Computed values

HSE06@PBE predicts that InAl3O6 (Pm) has a calculated lowest direct bandgap of 3.765 eV.

As measured, GaAs (F-43m) has a band gap of 1.42 eV (sphalerite, 298 K). PBE0 gives GaAs a calculated lowest direct bandgap of 1.838 eV.

PBE gives strontiofluorite (SrF$_{2}$) (-1% biaxial strain in the (110) plane) a calculated lowest direct bandgap of 7.161 eV.

PBE0 gives Ge$_{7}$Se$_{6}$Te (C2/m, no. 12) a calculated lowest direct bandgap of 0.806 eV.

WC predicts that cubic RbPbBr$_{3}$ (Pm$\bar{3}$m, no. 221) has a calculated lowest direct bandgap of 1.409 eV.

HSE06@PBE gives HfZr$_{2}$S$_{5}$Se (P3m1, no. 156) a calculated lowest direct bandgap of 2.076 eV.

In the lab, LiGaO2 (Pna21) shows a band gap of 5.6 eV (powder, optical band gap). PBEsol gives LiGaO$_{2}$ (P3m1, no. 156) a calculated lowest direct bandgap of 0.827 eV.

HSE06@PBE predicts that LiAg$_{3}$Cl$_{4}$ (C2/m, no. 12) (+1.5% biaxial strain in the (001) plane) has a calculated lowest direct bandgap of 2.876 eV.

PBE gives BeGa$_{2}$O$_{4}$ (P2$_{1}$/m, no. 11) (+3.6% biaxial strain in the (001) plane) a calculated lowest direct bandgap of 2.457 eV.

Experimentally, WSSe (alloy, P63/mmc) has an optical gap of 1.77 eV (1 layer, micro-photoluminescence peak). GLLB-SC predicts that WSSe (P-3m1) (+3% biaxial strain in the (0001) plane, other dimensions held) has a calculated lowest direct bandgap of 1.595 eV.

As measured, unstrained TlCl (CsCl structure, Pm-3m) has a smallest direct gap of 3.41 eV (4.2 K, X6+ to X6-). PBE gives TlCl (Pm$\bar{3}$m, no. 221) (on the lattice of TlBr) a calculated lowest direct bandgap of 2.180 eV.

r2SCAN+D3(BJ) gives a two-dimensional crystal of Sb$_{2}$Te$_{3}$ (+1.5% biaxial strain in its plane) a calculated lowest direct bandgap of 0.954 eV.

HSE06@PBE predicts that SnGeSi8C10 (Pm) has a calculated lowest direct bandgap of 2.015 eV.

Experimentally, CdCl2 (R-3m) has a band gap of 6.4 eV (single crystal, near-normal-incidence reflectance). PBE0@PBE gives CdCl$_{2}$ (P$\bar{4}$m2, no. 115) a calculated lowest direct bandgap of 5.014 eV.

As measured, CsBe2BO3F2 (R32) has an optical gap of 8.23 eV (UV absorption edge). AM05 predicts that CsBe$_{2}$BO$_{3}$F$_{2}$ (R32, no. 155) has a calculated lowest direct bandgap of 6.299 eV.

HSE06@PBE predicts that ordered Ge$_{0.5}$Si$_{0.5}$O$_{2}$ (I4$_{1}$md, no. 109) (+0.5% uniaxial strain along [110]) has a calculated lowest direct bandgap of 4.983 eV.

HSE06@PBE gives Mg$_{2}$CdZnS$_{4}$ (Cm, no. 8) a calculated lowest direct bandgap of 3.226 eV.

HSE06 predicts that Ta$_{3}$VO$_{10}$ (Pm, no. 6) has a calculated lowest direct bandgap of 3.078 eV.

GFN1-xTB (tight binding) gives W$_{2}$MoS$_{3}$Se$_{3}$ (Cm, no. 8) a calculated lowest direct bandgap of 1.702 eV.

PBE0@PBE predicts that SrHfC$_{3}$N$_{6}$ (R3, no. 146) (+0.75% shear strain between [0001] and [1-100]) has a calculated lowest direct bandgap of 5.790 eV.

When unstrained LiNbO3 (R3c) is measured, the smallest direct gap is 3.9 eV (single crystal, 298 K, direct transition). PBEsol predicts that ilmenite-type LiNbO3 (R-3) (+2.4% biaxial strain in the (0001) plane, other dimensions held) has a calculated lowest direct bandgap of 3.913 eV.

rSCAN predicts that a two-dimensional crystal of ordered Hf$_{0.5}$Zr$_{0.5}$Se$_{2}$ has a calculated lowest direct bandgap of 0.711 eV.

Experiment gives PbS0.5Se0.5 (alloy, Fm-3m) a band gap of 0.33 eV (300 K). HSE06@PBE gives ordered PbS$_{0.5}$Se$_{0.5}$ (P4/mmm, no. 123) a calculated lowest direct bandgap of 0.606 eV.

r2SCAN gives YB$_{3}$O$_{6}$ (Ibam, no. 72) (+2.4% biaxial strain in the (100) plane) a calculated lowest direct bandgap of 5.721 eV.

When unstrained ZnTe (sphalerite, F-43m) is measured, the band gap is 2.2 eV. r2SCAN predicts that ZnTe (F-43m) (+1.2% biaxial strain in the (001) plane) has a calculated lowest direct bandgap of 1.726 eV.

PBEsol gives rhombohedral KNbO$_{3}$ (R3m, no. 160) a calculated lowest direct bandgap of 3.327 eV.

PBE+D4 gives Ba$_{2}$ZnSb$_{2}$ (Ibam, no. 72) (on the lattice of Ba2ZnBi2) a calculated lowest direct bandgap of 0.500 eV.

In experiments on BN (hexagonal (layered), P63/mmc), the smallest direct gap is 6.42 eV (film, 300 K, photocurrent excitation spectroscopy). PBE0@PBE gives hexagonal BN (+2.4% biaxial strain in the (0001) plane, other dimensions held) a calculated lowest direct bandgap of 5.338 eV.

optB88-vdW gives ordered Sc$_{0.75}$Al$_{0.25}$N (P2$_{1}$/m, no. 11) (-3.6% biaxial strain in the (001) plane) (remark: doubtful: the gap is so narrow that the bands may be crossed or inverted) a calculated lowest direct bandgap of 0.067 eV.

In experiments on unstrained LiTaO3 (R3c), the smallest direct gap is 4.9 eV (298 K). PBE0@PBE predicts that ferroelectric LiTaO$_{3}$ (R3c, no. 161) (+1% uniaxial strain along [11-20], other dimensions held) has a calculated lowest direct bandgap of 6.296 eV.

HSE06@PBE predicts that a two-dimensional crystal of GeSb$_{2}$Te$_{4}$ has a calculated lowest direct bandgap of 0.902 eV.

Measurements on YNbO4 (C2/c) find a band gap of 4.55 eV (monoclinic fergusonite, powder, UV-vis diffuse reflectance). PBE0@PBE predicts that monoclinic YNbO$_{4}$ has a calculated lowest direct bandgap of 6.468 eV.